Formula, Symmetry, System, Theory, Remark, Result, measured
tetragonal MgTiO3, "P4mm, No. 99", -, r²SCAN, -, average volume per atom 12.4 A^3/atom, MgTiO3 (R-3): volume 10.25 Å³/atom (diffraction)
NaInW2O8, P2, -, vdW-DF, -, theoretical bandgap 3.07 eV, -
BeZn3Hg3S7, R3m, on the lattice of BeCd3Hg3S7, LDA, doubtful: the gap is so narrow that the bands may be crossed or inverted, theoretical smallest direct gap 0.099 eV, -
orthorhombic PtCo2Si6, "Immm, No. 71", -, PBE, doubtful: it includes the strain energy of another functional's geometry, enthalpy of formation -0.45 eV atom⁻¹, -